monoclinic ordered Hf₀.₅Zr₀.₅O₂ in Pc (+0.5% uniaxial strain along [100]) was studied in PBE0@PBE, where its theoretical energy band gap equals 6.42 eV. Within PET-OMAD-S (machine-learned potential), beta-BiPd (+1% biaxial strain in the (001) plane) is found to have an atomic volume of 21.0 Å³/atom. When unstrained BiPd (Cmc21) is measured, the volume is 20.90 Å³/atom (diffraction).